DFT results

r²SCAN gives Ga2In2NAs3 (space group Cm) (remark: without LO-TO splitting) a highest optical phonon frequency at Γ of 558 cm^-1.

PET-OMat-S (machine-learned potential) predicts that delafossite PdCoO2 (space group R-3m) (+1.5% uniaxial strain along [0001]) (remark: without LO-TO splitting) has a highest optical phonon frequency at Γ of 662 cm^-1. In experiments on unstrained PdCoO2 (delafossite, R-3m), the highest zone-centre phonon is 730 cm⁻¹ (single crystal).

r2SCAN+D3(BJ) gives trigonal K2SiH6 (remark: without LO-TO splitting) a highest optical phonon frequency at Γ of 1843 cm^-1. In the lab, K2SiH6 (Fm-3m) shows a highest zone-centre phonon of 1739 cm⁻¹ (powder, Raman).

HSE gives GaCu2BS4 (space group I-4) (+4.5% uniaxial strain along [100], other dimensions held) (remark: without LO-TO splitting) a highest optical phonon frequency at Γ of 613 cm^-1.

r²SCAN predicts that CuO (space group F-43m) (-2.4% uniaxial strain along [110]) (remark: without LO-TO splitting) has a highest optical phonon frequency at Γ of 327 cm^-1. In the lab, unstrained CuO (monoclinic (tenorite), C2/c) shows a highest zone-centre phonon of 625 cm⁻¹ (powder, 300 K, Raman spectroscopy).

MACE-MPA-0 (machine-learned potential) predicts that CaSrN4 (space group C2) (+1% uniaxial strain along [010]) (remark: without LO-TO splitting) has a highest optical phonon frequency at Γ of 1476 cm^-1.

PBEsol+U predicts that LiScO2 (space group R-3m) (remark: without LO-TO splitting) has a highest optical phonon frequency at Γ of 820 cm^-1.

GGA-PBEsol predicts that MoVSi3Ge (space group Cm) (+3% biaxial strain in the (100) plane) (remark: without LO-TO splitting) has a highest optical phonon frequency at Γ of 399 cm^-1.

MACE-MPA-0 (machine-learned potential) predicts that RhMo4 (space group R-3m) (remark: without LO-TO splitting) has a highest optical phonon frequency at Γ of 173 cm^-1.

PET-OMat-S (machine-learned potential) predicts that chalcopyrite GaAgS2 (space group I-42d) (+3% biaxial strain in the (110) plane, other dimensions held) (remark: without LO-TO splitting) has a highest optical phonon frequency at Γ of 306 cm^-1. When unstrained GaAgS2 (I-42d) is measured, the highest zone-centre phonon is 368.3 cm⁻¹ (E(TO) mode).

PET-OMAD-S (machine-learned potential) predicts that BSi2As (space group I-42d) (remark: without LO-TO splitting) has a highest optical phonon frequency at Γ of 753 cm^-1.

HSE gives PbCd2S2Te (space group Imm2) (remark: without LO-TO splitting) a highest optical phonon frequency at Γ of 283 cm^-1.